DFT-PBE predicts that CoCuLi4O4 (space group P2/m, No. 10) ((001) plane strained biaxially by +1%, remaining dimensions unchanged) has a maximum site-projected spin moment of 0.994 Bohr magnetons, a strain energy of 1.264 meV per atom and a mean in-plane normal stress in the tension-positive convention of 2.581 GPa.
PBE+U gives Mg2FeOF4 (space group Cmcm) a maximum site-projected spin moment of 3.760 Bohr magnetons.
LDA+U predicts that CuF2 (space group Pbca, No. 61) (-1% uniaxial strain parallel to [100]) has a maximum site-projected spin moment of 0.774 Bohr magnetons, a strain energy of 0.289 meV per atom and a longitudinal stress in uniaxial tension (+) or compression (−) of -0.899 GPa. In the lab, unstrained CuF2 (monoclinic distorted rutile, P21/c) shows an ordered moment of 0.75 μB (for Cu, neutron powder diffraction).
PBEsol0 predicts that Cu2GeO6Sn (space group R3, No. 146) has a maximum site-projected spin moment of 0.697 Bohr magnetons.
PBE+U predicts that BaO6Sr2V2 (space group C2/m, No. 12) has a maximum site-projected spin moment of 1.820 Bohr magnetons.
PBE+U predicts that Ni3O6Te (space group R3, No. 146) (FM state) has a maximum site-projected spin moment of 1.672 Bohr magnetons. Experiment gives Ni3O6Te (R3) an ordered moment of 1.93 μB (for Ni, 1.5 K, neutron powder diffraction).
DFT-PBEsol gives Cu2CoSnS4 (space group Fmm2) a maximum site-projected spin moment of 1.851 Bohr magnetons.
DFT (r2SCAN) predicts that Cs3Mn2ZnF9 (space group P63/mmc) has a maximum site-projected spin moment of 4.610 Bohr magnetons.